First-principles data

compound  symmetry  functional  result  experimental value
rock salt NaF  -  DFT-HSE06  mean atomic volume 12.5 Å³/atom  volume = 12.49 Å³/atom (341 K, diffraction)
KClO4  Pnma  DFT-PBEsol  static dielectric constant 7.4  static permittivity = 5.9 (orthorhombic)
KEuGeS4  No. 4  vdW-DF2  a-axis length 6.885 Å; lattice parameter b 6.917 Å; c-axis lattice parameter 8.688 Å; unit-cell angle β 107.53 °  -
ScCl3  R-3  PBE0  computed electronic band gap 6.27 eV  -